Compound  Symmetry  System  Theory  Remark  Result  lab value
ZrHfO4  I-4m2, tetragonal  -  r²SCAN  -  ρ_calc 6.51 g cm⁻³; energy above the convex hull of competing phases 41 meV per atom; atomisation energy per atom 7.63 eV per atom  -
AlB3O6  P63/m, hexagonal  -  r²SCAN, of the electrons alone, at long wavelengths  -  optical birefringence 0.128; n 1.564  -
AlCoFeSi  F-43m, cubic  -  PBEsol  -  E_form -0.61 eV per atom  -
bunsenite (NiO)  -  -  harmonic phonons (r²SCAN+U, with PBEsol+U's Born charges)  -  lowest ω_opt(Γ) (r2SCAN+U, < 0 if imaginary) 380 1/cm; r2SCAN+U maximum zone-center phonon frequency without the nonanalytic correction 395 1/cm; lowest phonon frequency at cell-doubling wave vectors (r2SCAN+U, negative if imaginary) 182 1/cm; largest imaginary phonon frequency (r2SCAN+U, reported as negative, 0 if none) 0 1/cm; phonon ω_max (r2SCAN+U) 577 1/cm; average phonon frequency (r2SCAN+U) 325 1/cm  highest zone-centre phonon 399 cm⁻¹ (at room temperature, by infrared reflectivity, on a single crystal)
Cd2AuGaTe4  I-42m  -  r²SCAN+rVV10  -  E_form -0.36 eV per atom  -
BeIrB3  Pmn21, orthorhombic  -  r²SCAN  -  E_form -0.16 eV per atom  -
gamma-Ti3O5  -  -  PBEsol+U, of the electrons alone, at long wavelengths  -  n 2.425; optical birefringence 0.162  Ti3O5 (C2/m): refractive index 2.19 (at 589 nm, least principal value)
SnZn2SiN4  Pmn21, orthorhombic  (010) facet  r²SCAN  -  IP 5.39 eV  -
In2Zn4As3I5  Pmm2, orthorhombic  (010) facet, same facet, different termination  r²SCAN  may be polar  specific surface energy 0.50 J/m²  -
rock-salt LaP  -  (100) facet  r²SCAN+rVV10  -  work function φ 3.84 eV  -
Sc2O3  R-3c, rhombohedral  -  r²SCAN  -  ρ_calc 3.93 g cm⁻³; energy above the convex hull of competing phases 38 meV per atom; atomisation energy per atom 7.12 eV per atom  Sc2O3 (Ia-3): cohesive energy 7.07 eV per atom (heats of formation); Sc2O3 (cubic, Ia-3): density 3.864 g/cm³ (298 K)
CaB2O4  Pbcn  -  PBE0  -  volume per atom 11.1 A^3/atom  volume 10.98 Å³/atom (diffraction)
GeSiB38As38  P3, trigonal  (11-20) facet  r²SCAN  may be polar  specific surface energy 1.75 J/m²  -
LiMgSc6Zr4N12  Fmm2  -  r²SCAN  -  total magnetic moment per atom 0.00 μ_B/atom  -
ZnHgS2  I-42d, tetragonal  -  r²SCAN  -  E_form -0.59 eV per atom  -
YAsSe  Pnma  -  r²SCAN  -  compression modulus 79 GPa  -
InSb3Te6  P21/m, monoclinic  (100) facet  r²SCAN+rVV10  may be polar  specific surface energy 0.28 J/m²  -
LaSbSiO6  P6322, hexagonal  -  Boltzmann equation in r²SCAN  -  relative coherence contribution to the lattice thermal conductivity at 300 K (BTE, r2SCAN) 2.15 %; ratio of maximum to minimum directional lattice thermal conductivity at 300 K from the Boltzmann transport equation with the r2SCAN functional 1.12; lowest directional κ_L at 300 K (r2SCAN) 10.4 W/m·K; average phonon broadening relative to mode frequency at 300 K from the BTE with the r2SCAN functional 0.92 %; r2SCAN BTE lattice thermal conductivity at 300 K, averaged over x, y and z 11.27 W/m·K  -
Li4Zr3S8  R-3m  -  HSE06  -  calculated direct gap E_g^dir 1.92 eV; calculated electronic band gap E_g with SOC included 1.88 eV  -
molybdite (MoO3)  -  -  r²SCAN+D4  -  shear modulus 45 GPa; E 106 GPa  -
LiK2AsO4  P212121, orthorhombic  temperature: 300  Boltzmann equation in r²SCAN  -  r2SCAN BTE lattice thermal conductivity at 300 K, averaged over x, y and z 0.82 W/m·K; r2SCAN BTE phonon thermal conductivity κ_ph in the direction of poorest heat conduction at 300 K 0.65 W/m·K; ratio of maximum to minimum directional lattice thermal conductivity at 300 K from the Boltzmann transport equation with the r2SCAN functional 1.41; average phonon broadening relative to mode frequency at 300 K from the BTE with the r2SCAN functional 6.40 %; relative coherence contribution to the lattice thermal conductivity at 300 K (BTE, r2SCAN) 48.00 %  -
Cu2Rb2SeS  P-6m2, hexagonal  -  r²SCAN+rVV10  -  compression modulus 44 GPa  -
PdF2-type MgF2  -  (111) facet  r²SCAN  -  specific surface energy 0.70 J/m²  -
AlCuGe2P4  I-42m, tetragonal  -  HSE06+D3  -  volume per atom 18.8 A^3/atom  -